Calculated properties

Calculations on the point defect Vac_Sc[0] in hexagonal TlScS₂ in P6₃/mmc (+1% biaxial strain in the (0001) plane, 32-atom supercell) with PBEsol yield a mean outward shift of the defect site's first shell of neighbours of 0.010 Å and a largest shift of a host atom of 0.657 Å.
With PBEsol, we obtain for the (110) surface of rutile ZnF2 in P42/mnm (10.2 Å film) (remark: doubtful: it includes the strain energy of another functional's geometry) a surface energy of 0.47 J/m².
Calculations on tetragonal CoNiSi₄ in P4/mmm with PET-OMat-S (machine-learned potential) yield a volume of 12.9 Å³ per atom.
With SevenNet-0 (machine-learned potential), we obtain for orthorhombic Pb₆ZnSnSe₃Te₅ in Amm2 (remark: doubtful: the cell and its end members may not have kept one structure) an energy of mixing from Pb6Sn2Se3Te5 and Pb6Zn2Se3Te5 in the Amm2 structure of 3.041 meV/atom.
Calculations on a monoclinic PbSO₃(010) slab in P2₁/m (film 5.3 angstroms in thickness) with PBEsol yield a surface energy of 0.30 J/m².
Calculations on an orthorhombic NbMo₂(100) slab in Fmmm (film 6.4 angstroms in thickness) with PET-MAD-S 1.6 (machine-learned potential) (remark: doubtful: the cells may differ in a second way, such as a distortion that only some of them made, so their differences needn't come from the stated change) yield a surface energy of 3.16 J/m².
With PBEsol, we obtain for Pb2NbTiO6 in Pmm2 a lattice constant a of 3.985 Å, a lattice constant b of 7.975 Å, a lattice constant c of 3.985 Å, a density of 8.537 g/cm³, a mean distance to the nearest neighbour of 2.101 Å and a mean distance from Nb to its 6 nearest neighbours of 2.000 Å.
With PBE, we obtain for TaWMo in Fmm2 a density of states within about 0.2 eV of the Fermi level of 0.480 states/eV per atom.
Calculations on a trigonal SnSeTe(112̄0) slab in P3m1 (film 4.1 angstroms in thickness) with PBE yield a work function of 4.48 eV.
Calculations on the point defect Vac_Co[0] in monoclinic CoPdTe₄ in P2/m (supercell of 24 atoms) with LDA yield a mean outward shift of the defect site's first shell of neighbours of 0.151 Å and a largest shift of a host atom of 0.296 Å.
Calculations on the point defect Sb_Se[0] in rhombohedral Sb₂Se₂Te in R3̄m (35-atom cell, μ_i = μ_i(pure element)) with PBE+D3(BJ) yield a formation energy of 0.77 eV.
Calculations on an AlN(101̄0) slab (film 8.1 angstroms in thickness) with PBEsol yield a surface energy of 2.29 J/m².
With PBEsol, we obtain for monoclinic Ge₂Sb₂Te₅ in Cm a formation energy of -0.06 eV per atom. In the lab, Ge2Sb2Te5 (layered tetradymite-like, P-3m1) shows a formation enthalpy of -96.16 kJ/mol (298 K, silver-saturated, extrapolated from 455-505 K, EMF of galvanic cells).
Calculations on a neutral Si vacancy in RuPtGeSi in P21 (32-atom cell, from the pure elements) with PET-MAD-S 1.6 (machine-learned potential) yield a formation energy of 1.18 eV.
Calculations on an atomically thin sheet of SnWS₂Se₂ with PBE yield a work function of 5.69 eV.
With PBEsol, we obtain for a trigonal CdSnSb₂(112̄0) slab in P3m1 (film 9.2 angstroms in thickness) a mean distance to the nearest neighbour of 2.769 Å, a distance between the film's outermost nuclei of 8.003 Å and a shortest distance between two atoms of 2.714 Å.
Calculations on cubic Ni₃RuAl₄ in Im3̄m with PBEsol yield a formation energy of -0.68 eV per atom.
With PBEsol, we obtain for N substituting for O (6-fold site) in BaCuO2 in Cmcm (6.25% N) a density of states within about 0.4 eV of the Fermi level of 0.293 states/eV per atom.
With r2SCAN, we obtain for the point defect Oᵢ[0] in monoclinic NaOH in P2₁/m (24-atom cell, μ_i = μ_i(pure element)) (remark: doubtful: it includes the strain energy of another functional's geometry) a formation energy of 1.89 eV.
With PBEsol, we obtain for the (100) surface of Pd2GeSi in Pmn21 (3.5 Å film) a density of states within about 0.2 eV of the Fermi level of 0.415 states/eV per atom.
Calculations on a FeSi-type OsSi(001) slab (film 9.5 angstroms in thickness) with r2SCAN yield a work function of 4.93 eV.
Calculations on a sheet of WMoS4 with PBE yield an electron affinity of 4.14 eV.
With HSE06+D3(BJ), we obtain for an atomically thin sheet of rhombohedral BiI₃ (number of layers: 4) a theoretical smallest direct gap of 3.074 eV. In experiments on bulk BiI3 (R-3), the smallest direct gap is 1.96 eV (single crystal, spectroscopic ellipsometry).
With PBE, we obtain for a hexagonal Ge₃Si(101̄0) slab in P6₃mc (3.4 Å film with H-terminated surfaces) (remark: doubtful: it includes the strain energy of another functional's geometry) a surface energy relative to the bulk and H2 molecules of 0.232 J/m².
Calculations on P substituting for Ge (next to 1 Si and 3 Sn) in Sn2SiGe3 in P3m1 (1 in 12) with LDA yield a substitution energy of 0.15 eV.
With LDA, we obtain for a sheet of tetragonal FeTe in P4/nmm (2 layers) a net magnetic moment of 1.00 μB per atom.
Calculations on cubic CaTiO₃ in Pm3̄m with r2SCAN yield a shear modulus (Hill average) of 116.4 GPa, a Young's modulus (Hill average) of 291.2 GPa, an elastic constant C11 of 372.4 GPa, an elastic constant C12 of 105.9 GPa and an elastic constant C44 of 106.4 GPa. In experiments on CaTiO3 (Pnma), the shear modulus is 105.5 GPa (polycrystal, pulse-echo ultrasonics).
With PBEsol, we obtain for an orthorhombic InAl₂P₂As(100) slab in Imm2 (film 8.0 angstroms in thickness) a mean distance to the nearest neighbour of 2.389 Å, a distance between the film's outermost nuclei of 6.727 Å and a shortest distance between two atoms of 2.325 Å.
Calculations on a Ga-I(010) slab (film 15.5 angstroms in thickness) with PBE+rVV10L (remark: doubtful) yield a density of states within about 0.2 eV of the Fermi level of 0.503 states/eV per atom.
Calculations on hexagonal SiSn in P6₃/mmc with PBEsol yield a density of states within about 0.2 eV of the Fermi level of 0.500 states/eV per atom.
Calculations on a B2 CsCl(110) slab (film 8.6 angstroms in thickness) with revPBE yield an electron affinity of 0.94 eV.
Calculations on a neutral Si vacancy in Si2N2O in Cmc21 (30-atom cell) with PBEsol yield a net spin moment of the cell of 4.001 μB and a largest spin moment on one atom of 0.613 μB.